Calculated properties

Q: What does r2SCAN give for Ta₄WHf₂C₇ (Cm)?
A: The density is 14.09 g/cm³, the mean distance to the nearest neighbour is 2.215 Å, the lattice constant a is 13.89 Å, the lattice constant b is 3.174 Å, the lattice constant c is 7.785 Å and the β of the conventional cell is 112.1 °.

Task: estimate the PET-MAD-S 1.6+D3(BJ) (machine-learned potential) result for Al₂ScInN₄ (R3m).
Answer: formation energy -1.24 eV/atom

Task: estimate the PBEsol result for BaSi (Cmcm).
Answer: volume 30.0 Å³/atom
In the lab, it shows a volume of 30.97 Å³/atom (diffraction).

Q: What does PBEsol give for SnGeSi2O8 (Imm2) (at 10 GPa)?
A: The mean electron effective mass is 0.33 m_e.